[r2SCAN] Al6PAs2Sb3 [P3m1]: Debye temperature from elastic wave velocities = 353.8 K
[PBE] AgLiTa2O6 [Cmmm], under 6 GPa: unit-cell edge length a = 7.677 angstrom, b-axis length = 7.724 angstrom, lattice parameter c = 3.945 angstrom, mass density = 8.131 g/cc, average nearest-neighbor distance = 2.072 angstrom, smallest first-neighbour distance of tantalum = 1.973 angstrom
[optB88-vdW] SnSi2O6 [C2], -0.75% biaxial strain in the (001) plane: volume = 13.5 Å³/atom
[MACE-MPA-0 (machine-learned potential)] LaSmCuO4 [I4mm]: formation energy = -2.78 eV atom⁻¹
[PBE] perovskite SrVO3, antiferromagnetic order between adjacent (111) planes: calculated E_gap = 0.00 eV
[LDA] ordered Mg0.5Zn0.5Se [P6_3mc]: lowest optical phonon frequency at Γ (imaginary shown as negative) = 34.60 cm^-1
[rev-vdW-DF2] ordered Zr0.25Hf0.75SSe [P3m1]: volume = 23.8 Å³/atom
[optB88-vdW] ordered TiCl1.5I1.5 [Amm2], ε_[100] = -0.5%, uniaxial (remark: doubtful): density of electronic states g(E) within roughly 0.2 eV on either side of the Fermi level = 0.549 states/eV per atom
[PW91] HgPSe2 [R-3m], under 0.5 GPa: density of electronic states g(E) within roughly 0.2 eV on either side of the Fermi level = 0.494 states/eV per atom, mean carrier speed at the Fermi energy = 6.766 10⁵ m/s
[rigid-ion Morse (force field)] TiGeO4 [Cmmm], on the lattice of SnGeO4: K0 = 178 GPa
[HSE06@PBE] m-hafnium oxide, under 12 GPa: calculated Eg (direct) = 6.478 eV; vs lab value: HfO2 (monoclinic, P21/c) at ambient pressure: smallest direct gap = 5.61 eV (powder, 300 K, diffuse reflectance)
[SevenNet-0 (machine-learned potential)] KAlHf2O6 [Amm2]: lowest optical phonon frequency at Γ (imaginary shown as negative) = -51.19 cm^-1
[LAK] Ru3IrO8 [Cmmm], -1% biaxial strain in the (010) plane: calculated E_gap = 0.00 eV
[LDA] Sc3InGaN5 [I4mm]: CBM effective mass = 0.26 m_0
[r2SCAN] Ti2NbCu3 [P3m1], under 15 GPa: density of electronic states g(E) within roughly 0.2 eV on either side of the Fermi level = 0.952 states/eV per atom
[LDA] K2TaBiS6 [P4/mmm]: density of electronic states g(E) within roughly 0.2 eV on either side of the Fermi level = 0.495 states/eV per atom
[vdW-DF-cx] TlGaBi2 [P-4m2] (remark: doubtful): density of electronic states g(E) within roughly 0.2 eV on either side of the Fermi level = 0.456 states/eV per atom, mean carrier speed at the Fermi energy = 7.256 10⁵ m/s
[PBE+D3(BJ)] 1T-TiSe2 [P-3m1], -1.6% biaxial strain in the (0001) plane: calculated E_gap = 0.00 eV; vs lab value: unstrained TiSe2 (1T, normal state (1x1x1), P-3m1): band gap = 0.08 eV (300 K, ARPES)
[LDA] B2 TiCu [Pm-3m]: density of electronic states g(E) within roughly 0.2 eV on either side of the Fermi level = 1.538 states/eV per atom, mean carrier speed at the Fermi energy = 2.281 10⁵ m/s, spin polarization near the Fermi level = 4.46 %, maximum local spin moment = 0.292 Bohr magnetons, ΔE relative to P-6m2 = -124.3 meV/atom
[LDA] GeMo2SnTe6 [R3], -1% biaxial strain in the (0001) plane: net magnetic moment μ = 0.00 μB/atom
[PBEsol] Ag2HgSiTe4 [I-42m]: lowest optical phonon frequency at Γ (imaginary shown as negative) = 23.21 cm^-1
[PBEsol] PdAuSn8 [C222] (remark: doubtful: it includes the strain energy of another functional's geometry): formation energy = -0.20 eV atom⁻¹
[r2SCAN+D3(BJ)] AuSe2NbO7 [Cmcm]: CBM effective mass = 0.67 m_0
[LDA] ZrW2Mo [P2/m], at 20 GPa: density of electronic states g(E) within roughly 0.2 eV on either side of the Fermi level = 0.659 states/eV per atom, mean carrier speed at the Fermi energy = 5.740 10⁵ m/s
[LAK] SnSiGe2 [P-4m2]: formation energy = 0.10 eV atom⁻¹
[PET-MAD-S 1.6+D3(BJ) (machine-learned potential)] ordered GaSe0.75S0.25 [P3m1]: formation energy = -0.72 eV atom⁻¹
[r2SCAN+SOC] LuPdIn [P-62m], +1% biaxial strain in the (0001) plane: density of electronic states g(E) within roughly 0.2 eV on either side of the Fermi level = 0.590 states/eV per atom
[HSE03] BaAl2HfO6 [R32], lattice parameters set to BaAl2TiO6 values: calculated Eg (direct) = 4.482 eV
[PBE+D3(BJ)] MgSiN2 [R3m]: elastic constant C33 = 367.9 GPa, elastic constant C44 = 56.47 GPa
[LDA] ordered Ga0.5In0.5As0.5Sb0.5 [R3m], ε_[0001] = +1.5%, uniaxial: unit-cell edge length a = 4.264 angstrom, lattice parameter c = 21.25 angstrom, mass density = 5.676 g/cc, average nearest-neighbor distance = 2.535 angstrom, smallest first-neighbour distance of indium = 2.624 angstrom, longest In–neighbour distance in the first coordination sphere = 2.821 angstrom
[r2SCAN] MoVS4, sheet: density of electronic states g(E) within roughly 0.2 eV on either side of the Fermi level = 0.476 states/eV per atom
[PBEsol] Lu2Ge2O5 [P-3m1], at 4 GPa: harmonic mean of the directional hole effective masses = 1.438 m_0